At the revPBE level, γ-Si3N4 in Fd-3m shows a volume of 9 Å³ per atom. Experiment gives Si3N4 (P63/m) a volume of 10.39 Å³/atom (200 K, diffraction).
According to DFT-LDA, face-centered cubic Pt has a volume of 15 Å³ per atom. Measurements on Pt (Fm-3m) find a volume of 15.09 Å³/atom (diffraction).
According to DFT (PBEsol), NiGe in P213 has a volume of 13 Å³ per atom. As measured, NiGe (Pnma) has a volume of 13.40 Å³/atom (diffraction).
According to PBE+U, the mercury vanadium oxide Hg₂VO₄ in Fd3̄m, No. 227 has a volume of 15 Å³ per atom.
According to PET-OMat-S (machine-learned potential), the zirconium titanium tungsten carbide ZrTiWC in P6̄m2, No. 187 has a volume of 15 Å³ per atom.
According to rev-vdW-DF2, the molybdenum tin selenide MoSn₂Se₆ in C2/m, No. 12 has a volume of 24 Å³ per atom.
According to PET-MAD-S 1.6 (machine-learned potential), the yttrium gallium aluminum nitride YGaAlN₃ in Cc, No. 9 has a volume of 13 Å³ per atom.
At the DFT-LDA level, the lead tin phosphide PbSnP₂ in R3m, No. 160 (+3% biaxial strain in the (0001) plane) shows a volume of 31 Å³ per atom.